Relaxed structures from a DFT study of interstitial Si in PbSe (Fm-3m)

They can include metastable forms and reference structures, such as a clean host or a free molecule. Learned potentials proposed many of the starting structures, and made any amorphous part.

A periodic cell (Pb27Se27Si, charge +2), relaxed in r2SCAN+rVV10:
55
Lattice="9.2109 0 -9.2109 0 9.2109 -9.2109 9.2109 9.2109 0" pbc="T T T"
Se 9.165 9.254 -15.447
Se 12.24 12.288 -15.365
Se 15.329 15.384 -15.373
Pb 9.222 6.161 -15.347
Pb 12.267 9.228 -15.33
Pb 9.218 12.309 -15.321
Pb 15.366 12.293 -15.309
Pb 9.423 9.448 -12.496
Pb 15.064 15.076 -12.532
Se 9.31 6.347 -12.406
Pb 9.244 3.156 -12.27
Pb 12.264 6.156 -12.304
Se 12.348 9.249 -12.283
Pb 15.333 9.18 -12.267
Se 15.332 12.162 -12.266
Se 9.181 12.4 -12.301
Se 12.22 15.376 -12.275
Pb 6.159 12.311 -12.225
Pb 12.286 12.289 -12.24
Se 6.323 8.961 -12.033
Si 7.602 7.318 -10.744
Se 8.889 8.942 -9.464
Se 9.128 2.97 -9.246
Pb 12.265 3.117 -9.178
Se 12.249 6.181 -9.226
Pb 15.327 6.21 -9.223
Pb 18.391 9.214 -9.188
Se 2.919 9.265 -9.224
Pb 12.28 9.267 -9.178
Pb 9.198 12.334 -9.179
Se 12.217 12.298 -9.229
Se 6.072 12.432 -9.205
Se 9.138 15.282 -9.227
Pb 12.217 15.385 -9.188
Pb 6.11 3.171 -9.141
Se 5.956 6.393 -9.075
Se 15.222 9.352 -9.133
Pb 9.421 5.883 -8.959
Pb 5.872 9.498 -8.955
Se 3.041 6.167 -6.15
Se 9.158 12.284 -6.161
Pb 6.115 0.035 -6.146
Pb 3.073 3.104 -6.108
Se 6.099 3.082 -6.133
Pb 6.102 6.167 -6.103
Se 9.164 6.167 -6.12
Pb 12.255 6.163 -6.134
Pb 9.212 9.247 -6.101
Se 12.248 9.236 -6.147
Se 6.11 9.257 -6.035
Se 3.043 3.067 -3.081
Pb 12.232 9.239 -3.069
Se 9.248 9.328 -3.147
Se 6.122 6.057 -3.049
Pb 9.158 6.183 -3.039

A periodic cell (Pb27Se27Si, charge +4), relaxed in HSE06:
55
Lattice="9.2109 0 -9.2109 0 9.2109 -9.2109 9.2109 9.2109 0" pbc="T T T"
Si 16.904 16.867 -16.924
Se 9.03 8.952 -15.589
Se 15.558 15.6 -15.572
Se 12.32 12.322 -15.402
Pb 9.283 12.349 -15.343
Pb 6.147 6.153 -12.253
Se 12.305 9.239 -12.313
Se 9.218 12.325 -12.299
Pb 12.325 12.315 -12.302
Se 15.377 12.319 -12.34
Se 12.303 15.408 -12.316
Se 9.214 6.19 -12.224
Se 6.163 9.231 -12.239
Pb 9.26 9.273 -12.226
Pb 6.158 3.123 -9.255
Se 6.099 6.054 -9.306
Pb 3.155 6.154 -9.267
Pb 9.254 6.168 -9.252
Pb 6.136 9.227 -9.271
Se 9.283 9.327 -9.289
Se 6.149 12.157 -9.259
Se 9.204 3.221 -9.227
Se 12.21 6.186 -9.229
Se 3.171 9.233 -9.247
Pb 12.232 9.266 -9.245
Pb 9.249 12.278 -9.221
Se 12.28 12.319 -9.242
Se 15.572 8.954 -9.051
Se 9.044 15.606 -9.064
Se 6.182 3.22 -6.202
Se 3.188 6.188 -6.193
Pb 6.16 6.168 -6.159
Se 12.23 9.238 -6.17
Pb 3.182 9.275 -6.152
Se 9.239 12.164 -6.166
Pb 6.187 12.273 -6.16
Pb 3.127 3.113 -6.148
Se 9.299 6.061 -6.111
Pb 12.256 6.161 -6.14
Pb 9.28 9.239 -6.128
Se 6.117 9.323 -6.127
Pb 5.913 0.322 -5.912
Pb 0.318 5.861 -5.882
Se 6.18 6.186 -3.196
Pb 9.274 6.165 -3.155
Se 9.237 9.241 -3.177
Pb 6.164 9.27 -3.178
Pb 3.106 0.065 -3.093
Pb 0.05 3.116 -3.071
Se 3.088 3.131 -3.109
Pb 6.185 3.1 -3.103
Pb 3.102 6.192 -3.098
Pb 0.289 0.326 -0.283
Pb 5.87 5.845 -0.324
Pb 3.095 3.102 -0.016

A periodic cell (Pb27Se27Si, charge +3, net moment 1 μB), relaxed in HSE06:
55
Lattice="9.2109 0 -9.2109 0 9.2109 -9.2109 9.2109 9.2109 0" pbc="T T T"
Se 9.197 9.213 -15.343
Se 15.209 15.125 -15.204
Se 12.506 12.576 -15.129
Si 13.83 13.917 -13.803
Se 15.142 12.557 -12.49
Se 12.432 15.125 -12.422
Se 9.314 6.128 -12.3
Se 12.3 9.089 -12.299
Pb 9.219 9.201 -12.28
Se 6.142 9.351 -12.278
Se 9.137 12.272 -12.284
Pb 6.181 12.297 -12.243
Pb 6.465 6.44 -11.96
Pb 12.027 11.987 -12.029
Se 12.293 6.127 -9.305
Se 6.139 12.273 -9.284
Se 9.206 3.067 -9.217
Pb 3.052 6.144 -9.19
Pb 9.21 6.144 -9.212
Se 3.08 9.214 -9.225
Pb 6.141 9.202 -9.204
Se 9.211 9.225 -9.211
Pb 12.274 9.2 -9.225
Se 15.343 9.217 -9.199
Pb 9.213 12.279 -9.21
Se 9.209 15.338 -9.214
Pb 9.207 18.408 -9.215
Pb 6.157 3.047 -9.133
Se 6.122 6.129 -9.111
Se 12.275 12.269 -9.136
Pb 11.966 6.429 -6.455
Pb 6.396 11.987 -6.394
Se 6.19 2.969 -6.186
Pb 9.132 3.044 -6.156
Pb 0.019 6.144 -6.16
Se 3.009 6.236 -6.201
Pb 3.048 9.149 -6.162
Pb 15.351 9.208 -6.15
Pb 12.244 12.287 -6.179
Pb 6.122 6.129 -6.115
Se 9.116 6.125 -6.13
Se 6.122 9.089 -6.124
Pb 9.197 9.198 -6.149
Se 12.277 9.351 -6.148
Se 9.288 12.268 -6.149
Pb 0.077 3.046 -3.055
Pb 3.096 6.129 -3.09
Pb 9.192 6.146 -3.055
Pb 6.152 9.159 -3.06
Se 9.224 9.216 -3.08
Pb 12.271 9.207 -3.071
Se 3.025 2.969 -3.023
Se 6.204 6.239 -3.01
Pb 3.055 3.045 -0.08
Pb 6.157 6.147 -0.023

A periodic cell (Pb27Se27Si, charge +2), relaxed in HSE06:
55
Lattice="9.2109 0 -9.2109 0 9.2109 -9.2109 9.2109 9.2109 0" pbc="T T T"
Si 9.848 9.8 -17.784
Se 9.324 9.341 -15.575
Se 15.401 15.36 -15.365
Se 12.337 12.331 -15.296
Pb 15.355 12.337 -15.315
Pb 12.338 15.39 -15.295
Pb 12.439 9.269 -15.195
Se 9.203 6.126 -12.258
Pb 9.176 9.168 -12.259
Se 9.257 12.279 -12.278
Pb 12.317 12.338 -12.277
Pb 15.355 15.327 -12.278
Se 6.205 9.163 -12.222
Se 12.305 9.228 -12.206
Se 15.399 12.201 -12.237
Se 12.27 15.36 -12.234
Se 9.063 9.079 -9.354
Pb 9.132 6.184 -9.292
Pb 9.151 12.246 -9.27
Pb 12.356 3.21 -9.197
Pb 15.153 6.04 -9.167
Se 6.166 6.127 -9.22
Se 12.255 6.196 -9.157
Pb 6.162 9.169 -9.245
Pb 12.209 9.265 -9.166
Se 6.144 12.282 -9.167
Pb 15.238 12.274 -9.189
Se 12.279 12.359 -9.152
Pb 12.251 15.337 -9.18
Se 9.291 2.753 -9.129
Se 2.844 9.341 -9.101
Se 9.31 15.099 -9.122
Se 15.047 9.292 -8.994
Se 9.268 6.195 -6.169
Pb 9.256 9.26 -6.21
Pb 9.243 15.332 -6.177
Pb 6.115 0.048 -6.098
Pb 3.106 3.138 -6.106
Se 6.201 3.101 -6.108
Pb 9.225 3.208 -6.066
Pb 6.125 6.128 -6.125
Se 3.112 6.192 -6.099
Se 6.218 9.229 -6.118
Se 12.353 9.271 -6.07
Se 9.27 12.355 -6.144
Se 9.434 9.286 -3.368
Pb 9.254 6.038 -3.268
Pb 6.001 9.198 -3.208
Pb 9.232 12.272 -3.186
Pb 3.116 0.048 -3.095
Pb 6.106 3.078 -3.104
Pb 3.084 6.128 -3.086
Se 6.122 6.051 -3.088
Se 3.103 3.1 -3.012
Pb 8.278 8.354 -0.929

A periodic cell (Pb27Se27Si, charge +1, net moment 1 μB), relaxed in HSE06:
55
Lattice="9.2109 0 -9.2109 0 9.2109 -9.2109 9.2109 9.2109 0" pbc="T T T"
Se 9.113 9.158 -15.37
Pb 9.185 12.192 -15.395
Se 12.188 12.221 -15.445
Se 15.206 15.196 -15.174
Si 14.682 14.756 -12.953
Se 9.466 5.96 -12.497
Se 5.953 9.484 -12.453
Se 12.262 9.128 -12.393
Se 15.211 12.578 -12.422
Se 12.463 15.195 -12.426
Pb 9.375 9.283 -12.27
Pb 12.173 12.12 -12.309
Se 9.161 12.221 -12.35
Pb 6.163 12.309 -12.26
Pb 7.037 7.015 -11.402
Se 9.144 3.104 -9.276
Se 12.233 6.083 -9.319
Se 3.051 9.161 -9.306
Se 15.319 9.153 -9.276
Se 6.072 12.227 -9.26
Se 12.22 12.23 -9.312
Se 9.137 15.356 -9.283
Pb 0.02 9.192 -9.191
Pb 12.28 9.203 -9.209
Se 9.202 9.27 -9.22
Pb 3.029 12.194 -9.239
Pb 9.238 12.249 -9.187
Pb 12.225 15.296 -9.219
Pb 6.114 3.031 -9.137
Pb 9.311 6.112 -9.115
Pb 6.15 9.283 -9.05
Se 5.923 5.978 -8.972
Pb 12.097 6.091 -6.325
Se 6.042 2.986 -6.195
Se 2.967 6.055 -6.245
Se 9.101 6.078 -6.19
Se 6.029 9.13 -6.162
Se 12.188 9.141 -6.234
Pb 3 9.167 -6.212
Pb 6.114 12.123 -6.249
Se 9.109 12.227 -6.203
Pb 12.235 12.19 -6.186
Pb 9.205 15.296 -6.197
Pb 6.066 6.093 -6.107
Pb 9.213 9.2 -6.143
Pb 15.313 9.215 -6.138
Se 3.014 2.981 -3.169
Pb 3.114 6.088 -3.148
Pb 9.165 6.145 -3.067
Se 9.141 9.146 -3.103
Pb 12.275 9.211 -3.109
Pb 9.282 12.233 -3.1
Se 6.253 6.272 -2.967
Pb 6.208 9.169 -2.999
Pb 6.147 6.148 -0.05

A periodic cell (Pb27Se27Si), relaxed in HSE06:
55
Lattice="9.2109 0 -9.2109 0 9.2109 -9.2109 9.2109 9.2109 0" pbc="T T T"
Se 12.131 12.07 -15.502
Se 9.172 9.162 -15.381
Pb 15.261 12.225 -15.366
Se 15.452 15.455 -15.3
Si 14.211 14.372 -13.401
Se 9.481 6.104 -12.449
Pb 9.278 9.235 -12.35
Pb 12.264 12.226 -12.384
Se 12.315 9.263 -12.332
Pb 15.375 9.263 -12.257
Se 6.156 9.353 -12.263
Se 9.266 12.244 -12.345
Se 15.475 12.353 -12.172
Se 12.325 15.473 -12.177
Pb 6.688 6.529 -11.742
Se 9.159 3.061 -9.264
Pb 9.169 6.126 -9.261
Pb 12.229 9.19 -9.255
Se 12.229 12.218 -9.288
Se 9.152 15.352 -9.264
Se 12.183 6.083 -9.222
Pb 15.321 6.142 -9.182
Se 3.044 9.17 -9.249
Se 9.188 9.223 -9.236
Se 15.326 9.227 -9.185
Se 6.079 12.249 -9.158
Pb 9.193 12.259 -9.228
Pb 15.315 12.266 -9.165
Pb 12.214 15.286 -9.206
Pb 6.074 9.243 -9.142
Se 5.969 6.11 -8.949
Pb 12.109 6.011 -6.319
Pb 9.159 2.975 -6.207
Se 9.202 6.076 -6.242
Pb 2.984 9.124 -6.227
Se 12.243 9.073 -6.181
Pb 9.168 9.188 -6.195
Se 9.13 12.211 -6.197
Pb 12.241 12.197 -6.184
Pb 9.212 15.282 -6.202
Se 6.057 3.07 -6.079
Se 3.068 6.015 -6.144
Pb 15.293 9.225 -6.131
Se 6.091 9.256 -6.109
Pb 6.067 6.104 -6.04
Se 3.14 3.079 -3.153
Pb 0.05 3.055 -3.107
Pb 3.168 6.106 -3.144
Pb 9.236 6.142 -3.101
Se 9.238 9.224 -3.098
Pb 12.289 9.235 -3.13
Pb 6.168 3.125 -3.041
Se 6.258 6.224 -2.953
Pb 3.007 2.982 -0.055
Pb 9.153 9.176 -0.059

A periodic cell (Pb27Se27Si, charge +1, net moment 1 μB), relaxed in HSE06:
55
Lattice="9.2109 0 -9.2109 0 9.2109 -9.2109 9.2109 9.2109 0" pbc="T T T"
Si 9.838 9.79 -17.793
Se 9.329 9.343 -15.574
Se 15.414 15.368 -15.356
Se 12.342 12.326 -15.292
Pb 15.359 12.342 -15.322
Pb 12.34 15.388 -15.293
Pb 12.442 9.255 -15.191
Se 9.22 6.134 -12.268
Pb 9.186 9.175 -12.278
Se 9.26 12.284 -12.274
Pb 12.31 12.342 -12.273
Pb 15.332 15.329 -12.301
Se 6.206 9.161 -12.22
Se 12.304 9.232 -12.193
Se 15.401 12.202 -12.235
Se 12.28 15.365 -12.223
Se 9.054 9.059 -9.361
Pb 9.119 6.157 -9.307
Pb 9.145 12.242 -9.277
Pb 12.36 3.218 -9.191
Pb 15.148 6.04 -9.219
Se 6.159 6.136 -9.203
Pb 6.141 9.176 -9.234
Pb 12.201 9.249 -9.162
Se 6.148 12.289 -9.163
Pb 15.239 12.277 -9.191
Pb 12.249 15.338 -9.19
Se 9.297 2.757 -9.124
Se 12.247 6.202 -9.135
Se 2.844 9.343 -9.095
Se 12.285 12.354 -9.143
Se 9.321 15.08 -9.116
Se 15.047 9.312 -8.996
Se 9.289 6.2 -6.176
Pb 9.26 9.243 -6.213
Pb 9.233 15.334 -6.183
Pb 6.122 0.038 -6.1
Se 6.208 3.095 -6.105
Pb 3.113 3.15 -6.101
Pb 9.231 3.216 -6.062
Pb 6.133 6.131 -6.144
Se 3.126 6.198 -6.086
Se 6.231 9.235 -6.119
Se 12.362 9.283 -6.061
Se 9.279 12.349 -6.14
Se 9.43 9.301 -3.362
Pb 9.206 6.04 -3.273
Pb 6.002 9.201 -3.207
Pb 9.229 12.273 -3.187
Pb 3.112 0.038 -3.089
Pb 6.106 3.076 -3.106
Se 6.13 6.043 -3.081
Pb 3.068 6.131 -3.08
Se 3.106 3.093 -3.004
Pb 8.26 8.344 -0.94

A periodic cell (Pb27Se27Si, charge +4), relaxed in DD-RSH-CAM:
55
Lattice="9.2109 0 -9.2109 0 9.2109 -9.2109 9.2109 9.2109 0" pbc="T T T"
Si 16.904 16.863 -16.924
Se 9.032 8.951 -15.586
Se 15.554 15.599 -15.567
Se 12.322 12.324 -15.402
Pb 9.283 12.336 -15.343
Pb 6.148 6.155 -12.262
Se 12.306 9.239 -12.313
Se 9.218 12.327 -12.297
Pb 12.325 12.316 -12.303
Se 15.378 12.32 -12.341
Se 12.304 15.409 -12.316
Se 9.213 6.193 -12.222
Se 6.165 9.229 -12.238
Pb 9.259 9.272 -12.235
Pb 6.157 3.11 -9.257
Se 6.097 6.049 -9.308
Pb 3.145 6.157 -9.266
Pb 6.145 9.213 -9.263
Se 9.284 9.33 -9.29
Se 6.151 12.151 -9.258
Se 9.201 3.228 -9.222
Pb 9.245 6.179 -9.245
Se 12.208 6.189 -9.227
Se 3.172 9.231 -9.245
Pb 12.242 9.265 -9.245
Pb 9.246 12.289 -9.22
Se 12.279 12.32 -9.241
Se 15.57 8.953 -9.053
Se 9.049 15.605 -9.068
Se 6.186 3.226 -6.205
Se 3.189 6.191 -6.195
Pb 6.168 6.179 -6.167
Se 12.229 9.237 -6.172
Pb 3.173 9.274 -6.153
Se 9.24 12.158 -6.166
Pb 6.188 12.284 -6.162
Pb 3.128 3.113 -6.15
Se 9.301 6.057 -6.109
Pb 12.265 6.162 -6.142
Pb 9.271 9.225 -6.137
Se 6.116 9.326 -6.126
Pb 5.914 0.323 -5.913
Pb 0.319 5.858 -5.881
Se 6.182 6.189 -3.198
Se 9.235 9.24 -3.177
Pb 6.165 9.269 -3.169
Pb 3.106 0.064 -3.093
Pb 0.048 3.116 -3.07
Se 3.089 3.133 -3.108
Pb 6.184 3.1 -3.104
Pb 3.101 6.193 -3.098
Pb 9.273 6.167 -3.146
Pb 0.287 0.328 -0.281
Pb 5.869 5.842 -0.324
Pb 3.093 3.102 -0.016

A periodic cell (Pb27Se27Si, charge +3, net moment 1 μB), relaxed in DD-RSH-CAM:
55
Lattice="9.2109 0 -9.2109 0 9.2109 -9.2109 9.2109 9.2109 0" pbc="T T T"
Pb 15.35 18.409 -15.36
Se 9.194 9.211 -15.342
Se 15.216 15.125 -15.213
Se 12.502 12.573 -15.133
Si 13.83 13.922 -13.803
Se 15.146 12.553 -12.487
Se 12.424 15.125 -12.414
Se 9.314 6.124 -12.302
Se 12.304 9.082 -12.303
Pb 9.219 9.202 -12.281
Se 6.141 9.356 -12.279
Pb 6.17 12.311 -12.253
Se 9.136 12.273 -12.285
Pb 12.273 18.408 -12.284
Pb 6.461 6.443 -11.964
Pb 12.029 11.985 -12.031
Se 12.295 6.124 -9.305
Se 6.137 12.275 -9.285
Se 9.206 3.068 -9.217
Pb 3.052 6.144 -9.194
Pb 9.211 6.142 -9.212
Se 3.081 9.212 -9.227
Pb 6.14 9.203 -9.204
Se 9.211 9.223 -9.211
Pb 12.275 9.2 -9.226
Se 15.342 9.216 -9.198
Pb 9.213 12.278 -9.21
Se 9.209 15.337 -9.214
Pb 9.208 18.41 -9.215
Pb 6.157 3.048 -9.144
Se 6.121 6.126 -9.112
Se 12.277 12.271 -9.135
Pb 11.969 6.432 -6.451
Pb 6.394 11.986 -6.391
Se 6.19 2.965 -6.187
Pb 9.143 3.044 -6.156
Se 3.008 6.242 -6.202
Pb 3.047 9.167 -6.163
Pb 12.255 12.302 -6.168
Pb 9.225 15.355 -6.16
Pb 6.116 6.116 -6.11
Se 9.115 6.122 -6.128
Se 6.118 9.082 -6.121
Pb 9.195 9.199 -6.148
Se 12.277 9.356 -6.148
Se 9.289 12.27 -6.147
Pb 0.066 3.046 -3.055
Pb 3.102 6.116 -3.095
Pb 9.197 6.146 -3.055
Pb 6.153 9.176 -3.059
Se 9.226 9.215 -3.08
Se 3.024 2.965 -3.022
Se 6.205 6.244 -3.009
Pb 3.055 3.045 -0.069
Pb 6.157 6.146 -0.018

A periodic cell (Pb27Se27Si, charge +2), relaxed in DD-RSH-CAM:
55
Lattice="9.2109 0 -9.2109 0 9.2109 -9.2109 9.2109 9.2109 0" pbc="T T T"
Si 9.849 9.799 -17.782
Se 9.32 9.345 -15.572
Se 15.4 15.361 -15.364
Se 12.332 12.33 -15.301
Pb 15.357 12.331 -15.32
Pb 12.336 15.394 -15.296
Pb 12.444 9.269 -15.191
Se 9.203 6.116 -12.264
Pb 9.194 9.179 -12.286
Se 9.253 12.277 -12.278
Pb 12.312 12.332 -12.275
Pb 15.352 15.322 -12.279
Se 6.201 9.164 -12.227
Se 12.306 9.227 -12.2
Se 15.399 12.202 -12.237
Se 12.271 15.36 -12.236
Se 9.054 9.072 -9.363
Pb 9.146 6.158 -9.277
Pb 9.148 12.24 -9.274
Pb 12.359 3.216 -9.198
Pb 15.16 6.044 -9.166
Pb 3.037 6.14 -9.178
Se 6.159 6.117 -9.22
Se 12.249 6.201 -9.157
Pb 6.135 9.18 -9.227
Pb 12.204 9.269 -9.165
Se 6.143 12.281 -9.17
Pb 15.243 12.264 -9.187
Se 12.273 12.365 -9.155
Se 9.286 2.753 -9.133
Se 2.847 9.344 -9.105
Se 9.298 15.104 -9.136
Se 15.051 9.281 -9.002
Se 9.267 6.199 -6.175
Pb 9.258 9.262 -6.214
Se 9.267 12.36 -6.151
Pb 9.246 15.347 -6.181
Pb 6.129 0.048 -6.103
Pb 3.107 3.136 -6.106
Se 6.201 3.102 -6.106
Pb 9.224 3.215 -6.062
Pb 6.135 6.133 -6.123
Se 3.112 6.191 -6.1
Se 6.224 9.229 -6.117
Se 12.358 9.269 -6.065
Se 9.426 9.274 -3.363
Pb 9.255 6.042 -3.262
Pb 6.007 9.194 -3.202
Pb 9.235 12.261 -3.18
Pb 3.111 0.047 -3.082
Pb 6.113 3.076 -3.098
Pb 3.087 6.132 -3.077
Se 6.127 6.051 -3.083
Se 3.105 3.1 -3.012
Pb 8.274 8.364 -0.933

A periodic cell (Pb27Se27Si, charge +1, net moment 1 μB), relaxed in DD-RSH-CAM:
55
Lattice="9.2109 0 -9.2109 0 9.2109 -9.2109 9.2109 9.2109 0" pbc="T T T"
Se 9.106 9.163 -15.358
Se 12.19 12.231 -15.442
Se 15.19 15.185 -15.174
Si 14.688 14.754 -12.948
Se 9.469 5.961 -12.474
Se 12.273 9.117 -12.392
Se 5.961 9.482 -12.445
Se 15.216 12.568 -12.418
Se 12.464 15.184 -12.442
Pb 9.379 9.276 -12.269
Pb 12.161 12.115 -12.327
Se 9.159 12.232 -12.34
Pb 6.164 12.306 -12.26
Pb 7.048 7.035 -11.396
Se 9.154 3.115 -9.266
Se 12.243 6.088 -9.323
Se 3.062 9.166 -9.312
Se 15.329 9.155 -9.276
Se 6.082 12.241 -9.262
Se 12.234 12.231 -9.309
Se 9.133 15.356 -9.284
Pb 0.026 9.194 -9.183
Pb 12.287 9.196 -9.217
Se 9.214 9.263 -9.21
Pb 9.234 12.256 -9.188
Pb 12.223 15.299 -9.216
Pb 9.306 6.123 -9.12
Pb 15.325 12.237 -9.15
Se 5.945 5.98 -8.97
Pb 6.151 9.279 -9.048
Pb 12.082 6.095 -6.341
Pb 6.096 12.118 -6.263
Se 6.044 2.975 -6.191
Pb 9.181 2.993 -6.186
Se 2.968 6.057 -6.242
Se 9.097 6.083 -6.181
Se 6.028 9.122 -6.151
Se 12.19 9.147 -6.232
Pb 2.992 9.165 -6.22
Se 9.112 12.227 -6.188
Pb 12.223 12.198 -6.198
Pb 9.205 15.298 -6.196
Pb 6.062 6.09 -6.112
Pb 9.202 9.193 -6.137
Pb 15.305 9.203 -6.142
Se 3.017 2.969 -3.168
Pb 3.109 6.083 -3.151
Pb 9.17 6.143 -3.082
Se 9.143 9.148 -3.095
Pb 12.269 9.197 -3.116
Pb 9.268 12.229 -3.098
Se 6.253 6.264 -2.965
Pb 6.198 9.182 -3.009
Pb 3.027 2.995 -0.032
Pb 6.134 6.148 -0.043

A periodic cell (Pb27Se27Si), relaxed in DD-RSH-CAM:
55
Lattice="9.2109 0 -9.2109 0 9.2109 -9.2109 9.2109 9.2109 0" pbc="T T T"
Se 12.134 12.071 -15.498
Se 9.17 9.161 -15.381
Pb 15.265 12.226 -15.367
Se 15.451 15.457 -15.287
Si 14.195 14.357 -13.417
Se 9.475 6.105 -12.447
Pb 12.263 12.226 -12.38
Pb 9.278 9.235 -12.348
Se 12.317 9.26 -12.335
Pb 15.375 9.267 -12.257
Se 6.157 9.356 -12.261
Se 9.264 12.243 -12.345
Pb 6.171 12.34 -12.249
Se 15.473 12.362 -12.173
Se 12.338 15.475 -12.177
Pb 6.686 6.53 -11.744
Se 9.159 3.058 -9.265
Pb 9.171 6.125 -9.258
Se 3.044 9.169 -9.251
Pb 12.229 9.188 -9.256
Se 12.231 12.216 -9.288
Se 9.149 15.354 -9.266
Se 12.187 6.083 -9.227
Pb 15.319 6.14 -9.177
Se 9.188 9.224 -9.237
Se 15.326 9.227 -9.185
Se 6.079 12.248 -9.161
Pb 9.193 12.261 -9.228
Pb 15.316 12.265 -9.164
Pb 12.209 15.285 -9.206
Pb 6.076 9.244 -9.141
Se 5.971 6.112 -8.955
Pb 12.11 6.012 -6.32
Pb 9.157 2.977 -6.208
Se 9.198 6.075 -6.238
Pb 2.984 9.12 -6.227
Se 12.242 9.072 -6.181
Pb 9.167 9.186 -6.195
Se 9.13 12.21 -6.196
Pb 12.236 12.192 -6.188
Pb 9.212 15.281 -6.206
Se 6.056 3.07 -6.077
Se 3.069 6.014 -6.143
Pb 15.292 9.227 -6.132
Se 6.088 9.254 -6.106
Pb 6.073 6.107 -6.036
Se 3.143 3.08 -3.155
Pb 0.051 3.054 -3.107
Pb 3.173 6.109 -3.138
Pb 9.24 6.14 -3.104
Se 9.238 9.224 -3.098
Pb 12.288 9.238 -3.131
Se 6.259 6.226 -2.953
Pb 3.007 2.984 -0.057
Pb 9.154 9.178 -0.058

A periodic cell (Pb27Se27Si, charge +1, net moment 1 μB), relaxed in DD-RSH-CAM with forces of up to 0.19 eV/Å left:
55
Lattice="9.2109 0 -9.2109 0 9.2109 -9.2109 9.2109 9.2109 0" pbc="T T T"
Si 9.85 9.804 -17.782
Se 9.335 9.35 -15.577
Se 15.412 15.368 -15.356
Se 12.342 12.322 -15.292
Pb 15.364 12.346 -15.317
Pb 12.343 15.392 -15.289
Pb 12.449 9.253 -15.185
Se 9.225 6.13 -12.277
Pb 9.19 9.172 -12.282
Se 9.26 12.27 -12.283
Pb 12.315 12.347 -12.268
Pb 15.342 15.327 -12.29
Se 6.208 9.167 -12.219
Se 12.301 9.234 -12.192
Se 15.396 12.202 -12.239
Se 12.277 15.365 -12.226
Se 9.041 9.052 -9.373
Pb 9.121 6.146 -9.305
Pb 9.146 12.23 -9.277
Pb 12.355 3.227 -9.186
Pb 15.16 6.042 -9.212
Se 6.15 6.133 -9.197
Pb 6.138 9.172 -9.229
Pb 12.178 9.258 -9.153
Se 6.139 12.272 -9.164
Pb 15.243 12.283 -9.192
Pb 12.252 15.342 -9.184
Se 9.292 2.75 -9.127
Se 12.24 6.208 -9.139
Se 2.842 9.35 -9.09
Se 12.279 12.354 -9.15
Se 9.312 15.081 -9.125
Se 15.028 9.304 -8.992
Se 9.285 6.206 -6.183
Pb 9.269 9.25 -6.236
Pb 9.24 15.338 -6.18
Pb 6.125 0.036 -6.091
Se 6.206 3.092 -6.108
Pb 3.113 3.151 -6.101
Pb 9.236 3.225 -6.066
Pb 6.137 6.127 -6.144
Se 3.123 6.199 -6.09
Se 6.232 9.236 -6.121
Se 12.362 9.283 -6.061
Se 9.273 12.349 -6.145
Se 9.435 9.294 -3.381
Pb 9.213 6.041 -3.262
Pb 6.009 9.198 -3.2
Pb 9.229 12.278 -3.181
Pb 3.122 0.035 -3.085
Pb 6.11 3.074 -3.102
Se 6.128 6.049 -3.083
Pb 3.068 6.126 -3.078
Se 3.104 3.089 -3.006
Pb 8.261 8.35 -0.938
